Calculations on a sheet of SnSe2 (on the lattice of SnS2) with PBE0@PBE yield a calculated energy gap of 1.84 eV. Calculations on hexagonal nickel(II) sulfide with r²SCAN (remark: without LO-TO splitting) yield a highest optical phonon frequency at Γ of 294 cm-1. Measurements on NiS (R3m) find a highest zone-centre phonon of 370 cm⁻¹ (Raman). With LDA, we obtain for Cs₂HgF₄ (I4/mmm) ((001) plane strained biaxially by +3%, remaining dimensions unchanged) (remark: without LO-TO splitting) a highest optical phonon frequency at Γ of 356 cm-1. Calculations on AlB₃N₄ (Imm2) (external pressure of 8 GPa) with PBE+D3(BJ) yield a calculated smallest direct gap of 3.029 eV.